First-principles data

Compound & Symmetry & Case & Theory & Remark & Result & experiment \\
\hline
CuAl2 & I4/mmm & - & MACE-MPA-0 (machine-learned potential) & without LO-TO splitting & highest optical phonon frequency at Γ 231 cm⁻¹ & - \\
SnCdO2 & I4mm & - & PBE+D3(BJ) & - & theoretical Eg 0.7 eV & - \\
rhombohedral C5 Hf1 W4 & R3̄m & - & r2SCAN & doubtful & density of electronic states g(E) within roughly 0.2 eV on either side of the Fermi level 0.400 states/eV per atom & - \\
rhombohedral Ga1 In1 O4 Zn1 & R3m & -3.6% [0001] uniaxial strain & PBEsol & - & a-axis length 3.360 Å; c-axis length 24.87 Å; density ρ 6.431 g cm⁻³; average distance from each atom to its closest neighbor 1.967 Å; shortest Zn–X distance (X in the first shell) 1.948 Å; d_max from Zn to its first coordination shell 1.996 Å & Ga1 In1 O4 Zn1 (amorphous): density 5.9 g/cm³ (film, X-ray reflectivity) \\
rhombohedral Al1 O3 Sc1 & R32 & - & PBEsol & - & theoretical minimum direct band gap 4.523 eV & - \\
orthorhombic Al3 Cu2 Rh1 & Fmm2 & under 2.5 GPa & PBE & - & density of electronic states g(E) within roughly 0.2 eV on either side of the Fermi level 0.375 states/eV per atom & - \\
monoclinic ordered Si₀.₅Sn₀.₅ & C2/m & - & PET-OMat-S (machine-learned potential) & - & bulk modulus B0 53 GPa & - \\
cubic Mg2 O6 Sn1 Zr1 & Fm3̄m & - & PBEsol & - & density ρ 4.501 g cm⁻³; average distance from each atom to its closest neighbor 2.173 Å; a-axis length 8.058 Å; average nearest-neighbor distance at the 12-coordinate Mg site 2.849 Å & - \\
cubic Pt & Fm3̄m & - & GFN1-xTB (tight binding) & - & atomic volume 17 Å3/atom & volume 15.08 Å³/atom (diffraction) \\
trigonal ordered Cd₀.₂₅Zn₀.₇₅Te & P3m1 & - & bond-order (force field) & - & atomic volume 29 Å3/atom & - \\
fluorite-type PtAl₂ & Fm3̄m & - & LDA & - & atomic volume 17 Å3/atom & volume 17.20 Å³/atom (diffraction) \\
rhombohedral ordered Ge₀.₄Sn₀.₆ & R3̄m & - & PBE & - & theoretical Eg 0.0 eV & - \\